Computed values

Crystal	Symmetry	Case	Functional	Remark	Result	measured
LiBaLuTeO6	F-43m, no. 216	-	r²SCAN	doubtful	formation energy -2.27 eV/atom	-
CdHgSSe	P3m1, no. 156	-	PET-MAD-S 1.6+D3(BJ) (machine-learned potential)	-	volume 27.0 Å^3/atom	-
YCo4B	P6/mmm	-	GGA-PBEsol	-	net spin moment 0.58 Bohr magnetons per atom	saturation moment per atom = 0.443 μB
lead zinc telluride PbZnTe2	R-3m, no. 166	-	GGA-PBE	-	DOS within ~0.2 eV of EF 0.173 states/eV per atom; Fermi-surface average of vF 5.549 10⁵ m/s	-
zirconium titanium oxide ZrTiO4	P-4m2, no. 115	-	LAK	doubtful: it includes the strain energy of another functional's geometry	formation energy -3.46 eV/atom	ZrTiO4 (alloy, Pbcn): formation enthalpy = -2024 kJ/mol, or -3.496 eV/atom (298.15 K, oxide-melt solution calorimetry)
HfZrO4	P-4m2	+0.5% biaxial strain in the (001) plane	HSE06@PBE	-	theoretical bandgap 6.22 eV	-
calomel (HgCl)	-	+2% biaxial strain parallel to (100), zero out-of-plane strain	DFT-LDA	-	E_strain 5.035 meV atom⁻¹; average in-plane normal stress (+ tensile, − compressive) 1.531 GPa	-
B2NP	P-3m1, no. 164	-	r²SCAN+rVV10	-	calculated density 3.571 g/cm^3; mean nearest-neighbour distance 1.924 Å; unit cell dimension a 2.631 Å; lattice parameter c 5.167 Å; avg. NN distance at the B site (3 neighbors) 1.844 Å	-
ZnSnPSb	I2_12_12_1, no. 24	-	r²SCAN	-	formation energy -0.13 eV/atom	-
strontium ruthenium tin oxide Sr2RuSnO6	C2/m, no. 12	-	GGA-PBEsol	-	DOS within ~0.2 eV of EF 0.500 states/eV per atom; spin polarization P close to the Fermi level -99.47 %; maximum spin magnetic moment on a single atom 1.379 μB	-
lead tin tungsten oxide Pb3Sn3WO12	R3, no. 146	-	CHGNet 0.3.0 (machine-learned potential)	-	volume 14.4 Å^3/atom	-
lead zirconium titanium oxide Pb2ZrTiO6	Pmm2, no. 25	-	HSE	-	theoretical minimum vertical band gap 3.698 eV	-